Simulation summary

Ag3 Pt1 (space group I4/mmm) was studied in PBEsol, where its Debye temperature from elastic wave velocities equals 240.0 K.
Within PBEsol, NdAgIn3 (space group I4mm) is found to have a cell volume per atom of 25 Å³ per atom.
Measurements on Rh (Fm-3m) at ambient pressure find a volume of 13.75 Å³/atom (diffraction). Within MACE-MPA-0 (machine-learned potential), Rh (space group R-3m) (at 1.5 GPa) is found to have a cell volume per atom of 14 Å³ per atom.
Bi2 Cl1 Gd1 O4 (space group P4/mmm) (-1% biaxial strain in the (001) plane) was studied in LDA (VWN), where its total magnetic moment per atom equals 0.9 μB/atom.